Within PET-OMat-S (machine-learned potential), ZnSiN<sub>2</sub> (R3m) is found to have a shear modulus (Hill average) of 91.02 GPa, a Young's modulus (Hill average) of 229.8 GPa, an elastic constant C11 of 303.8 GPa, an elastic constant C12 of 100.0 GPa, an elastic constant C13 of 76.91 GPa and an elastic constant C33 of 336.4 GPa.

SrHg<sub>2</sub>In<sub>2</sub> (I4/mmm) was studied in MACE-MPA-0 (machine-learned potential), where its lowest optical phonon at the zone centre (negative if imaginary) equals 24.22 cm⁻¹.

Ag<sub>2</sub>ZnSiS<sub>2</sub>Te<sub>2</sub> (C2) was studied in MACE-MPA-0 (machine-learned potential), where its volume equals 25.9 Å³/atom.

In experiments on ScCo3B2 (P6/mmm), a = 4.864, c = 2.997 Å (diffraction). ScCo<sub>3</sub>B<sub>2</sub> (P6/mmm) was studied in r²SCAN, where its lattice constant a equals 4.868 Å, its lattice constant c equals 2.929 Å, its density equals 6.722 g/cm³, its mean distance to the nearest neighbour equals 2.160 Å and its mean distance from Co to its 4 nearest neighbours equals 2.030 Å.

BaPdSi<sub>3</sub> (I4mm) was studied in WC, where its density of states within about 0.2 eV of the Fermi level equals 0.367 states/eV per atom.

Within GGA-PBEsol, BiGa<sub>2</sub>Al<sub>3</sub>As<sub>6</sub> (P3m1) (remark: without LO-TO splitting) is found to have a top optical phonon of 353 cm-1.

Zn2Cd3SSe4 (Imm2) (+0.75% biaxial strain in the (001) plane) was studied in Stillinger-Weber (force field) (remark: without LO-TO splitting), where its top optical phonon equals 364 cm-1.

Ag<sub>2</sub>HgSiSe<sub>3</sub>Te (Cm) (+1.5% biaxial strain in the (001) plane, other dimensions held) was studied in r²SCAN, where its mean distance to the nearest neighbour equals 2.480 Å, its shortest distance from Se to its first shell of neighbours equals 2.302 Å and its longest distance from Se to its first shell of neighbours equals 2.820 Å.